Calculated properties

With rev-vdW-DF2, we obtain for NaSbF6 in #225 a computed electronic band gap of 5.17 eV.
Calculations on GaN (ε_biax = -1.6% in the (11-20) plane) with DFT-PBEsol yield an isotropic aggregate VS of 4.135 km/s and a Debye temperature ΘD from the average sound velocity of 614.3 K. Measurements on unstrained GaN (P63mc) find a transverse speed of sound of 4.444 km/s (single crystal, average of measured single-crystal elastic constants). Measurements on unstrained GaN (wurtzite, P63mc) find a Debye temperature of 600 K.
With DFT-PBEsol, we obtain for beta-KBiS2 a ΔHf of -0.83 eV atom⁻¹.
With DFT (r2SCAN), we obtain for NaTiSe2 in #166 a computed electronic band gap of 0.00 eV.